WSi₂C₃ (I4̄m2) | PET-OMat-S (machine-learned potential) | volume per atom 11 Å³/atom
SrCaCu2As2 (P-3m1) | DFT (r2SCAN) | volume per atom 21 Å³/atom
NbVNi₆ (P6̄m2) | hybrid DFT (HSE06) | volume per atom 11 Å³/atom
Ca3RuFe2O9 (P-3m1) | SevenNet-0 (machine-learned potential) | volume per atom 12 Å³/atom
tungsten diboride (R3̄m) | DFT (r2SCAN) | volume per atom 9 Å³/atom; vs measured: WB2 (P6/mmm): volume 8.03 Å³/atom (diffraction)
KCO₂H (Cmcm) | MACE-MPA-0+D3(BJ) (machine-learned potential) | volume per atom 14 Å³/atom
ordered CuInSe₁.₂₅S₀.₇₅ (Imm2) | optPBE-vdW | volume per atom 24 Å³/atom
ordered Cd₀.₄Hg₀.₆Se₀.₄Te₀.₂S₀.₄ (Pm) | DFT (r2SCAN) | volume per atom 29 Å³/atom
Mg5Hf3 (P4/mmm) | DFT (r2SCAN) | volume per atom 22 Å³/atom
W2Mo5 (I4/mmm) | PET-MAD-S 1.6 (machine-learned potential) | volume per atom 16 Å³/atom
Co₈LiZn₃Ge₄ (I4/mmm) | PET-OMat-S (machine-learned potential) | volume per atom 12 Å³/atom
Tl2HgSnTe4 (I-42m) | DFT-PBEsol | volume per atom 31 Å³/atom; vs measured: volume 31.54 Å³/atom (175 K, diffraction)
CsEuS2 (R-3m) | DFT (r2SCAN) | volume per atom 31 Å³/atom
Au₃GaSn (P2₁/m) | PET-MAD-S 1.6 (machine-learned potential) (remark: doubtful: it relaxed to a cell whose proportions differ from the given one's by over 8%) | volume per atom 20 Å³/atom
ordered CaSn₀.₅Si₀.₅O₃ (C2/m) | DFT-PBEsol | volume per atom 11 Å³/atom
ordered FeIrMnAl₀.₅Ga₀.₅ (P4̄m2) | DFT (r2SCAN) | volume per atom 13 Å³/atom